First-principles data

Calculations on BiSbSeTe2 (P1) with HSE06@PBE yield a calculated maximum gap around the Fermi energy of 0.353 eV and a calculated HOMO-LUMO gap of 0.353 eV.

With HSE06@PBE, we obtain for a neutral Bi interstitial in Li2BiAsO6 (R3) (40-atom cell) a calculated maximum gap around the Fermi energy of 2.115 eV, a calculated HOMO-LUMO gap of 1.082 eV, a net magnetic moment of the simulation cell (spin only) of 1 Bohr magnetons and a largest local spin magnetic moment μ_spin of 0.147 Bohr magnetons.

With GFN1-xTB (tight binding), we obtain for B substituting for C (site 1 of 7) in 21R-SiC (R3m) (14.3% B) a calculated maximum gap around the Fermi energy of 0.374 eV and a calculated HOMO-LUMO gap of 0.000 eV. As measured, undoped SiC (21R, R3m) has a band gap of 2.86 eV (exciton energy gap, at 4.2 or 6 K).

Calculations on a neutral F vacancy (V_{F}) (next to 3 H) in KH3F4 (R-3c) (32 atoms per supercell) with HSE06@PBE yield a calculated maximum gap around the Fermi energy of 6.372 eV, a calculated HOMO-LUMO gap of 1.924 eV, a net magnetic moment of the simulation cell (spin only) of 1 Bohr magnetons and a largest local spin magnetic moment μ_spin of 0.061 Bohr magnetons.

Calculations on a neutral native N interstitial (N_{i}) in AlGaInN3 (P3m1) (36 atoms per supercell) with HSE06@PBE yield a calculated maximum gap around the Fermi energy of 1.642 eV, a calculated HOMO-LUMO gap of 1.642 eV, a net magnetic moment of the simulation cell (spin only) of 1 Bohr magnetons and a largest local spin magnetic moment μ_spin of 0.224 Bohr magnetons.

With HSE06@PBE, we obtain for a neutral native Cd interstitial (Cd_{i}) in cadmium hafnate (R32) (30 atoms per supercell) a calculated maximum gap around the Fermi energy of 1.227 eV and a calculated HOMO-LUMO gap of 0.696 eV.

Calculations on a neutral Te antisite on the W site (Te_{W}) in a sheet of tungsten ditelluride (36 atoms per supercell) with DFT-PBEsol yield a calculated maximum gap around the Fermi energy of 0.216 eV and a calculated HOMO-LUMO gap of 0.081 eV.

Calculations on Na-site Cd (Cd_{Na}) (site 2 of 3) in AgNaCl2 (P3m1) (16.7% Cd doping) with DFT-HSE06 (remark: doubtful: the moment doesn't fit the electron count, so bands are partly filled on this k-mesh) yield a calculated maximum gap around the Fermi energy of 0.935 eV, a calculated HOMO-LUMO gap of 0.000 eV, a net magnetic moment of the simulation cell (spin only) of 0.777 Bohr magnetons and a largest local spin magnetic moment μ_spin of 0.298 Bohr magnetons.

Calculations on a neutral native Ga interstitial (Ga_{i}) in chalcopyrite copper gallium sulfide (I-42d) (32 atoms per supercell) with DFT-r2SCAN yield a calculated maximum gap around the Fermi energy of 0.838 eV and a calculated HOMO-LUMO gap of 0.000 eV. Measurements on undoped CuGaS2 (I-42d) find a band gap of 2.47 eV (295 K, E0(A) transition).

With LAK, we obtain for a neutral Mg vacancy (V_{Mg}) (4-fold site) in Ti3Mg2O8 (P6_3mc) (26 atoms per supercell) a calculated maximum gap around the Fermi energy of 1.878 eV and a calculated HOMO-LUMO gap of 0.869 eV.

With DFT (LDA), we obtain for silicon-I a calculated maximum gap around the Fermi energy of 0.451 eV and a calculated HOMO-LUMO gap of 0.451 eV. Measurements on Si (Fd-3m) find a band gap of 1.12 eV (diamond cubic, 300 K, absorptance spectroscopy with Tauc analysis).

With DFT-HSE06, we obtain for HfZrGe2O8 (I-4m2) a calculated maximum gap around the Fermi energy of 6.005 eV and a calculated HOMO-LUMO gap of 6.005 eV.